Within the learned potential PET-MAD, at its own relaxed structure and not DFT's, trigonal Ba₃Te₂O₉ (space group P3̄m1) is found to have a MLIP-relaxed volume of 15.31 Å^3/atom, a ML-potential energy of formation for structures optimised with the same potential of -2.058 eV atom⁻¹ and a ML-potential decomposition energy (negative if stable, all structures relaxed with the same potential) of 89 meV/atom. As measured, Ba3Te2O9 (P63/mmc) has a volume of 15.19 Å³/atom (diffraction).
orthorhombic Rb₂SiP₂ (space group Ibam) was studied in r2SCAN+rVV10, where its D_calc equals 2.97 g/cm3, its energy relative to competing phases equals -106 meV/atom and its E_coh per atom equals 3.32 eV atom⁻¹.
Within DFT (r2SCAN), hexagonal CaZnSi (space group P6̄m2) is found to have a total magnetic moment per atom of 0.00 μB/atom.
Within DD-r2SCANH with spin-orbit coupling, monoclinic LiAgO₂ (space group C2/m) is found to have a DD-r2SCANH minimum direct gap minus fundamental gap of 0.54 eV.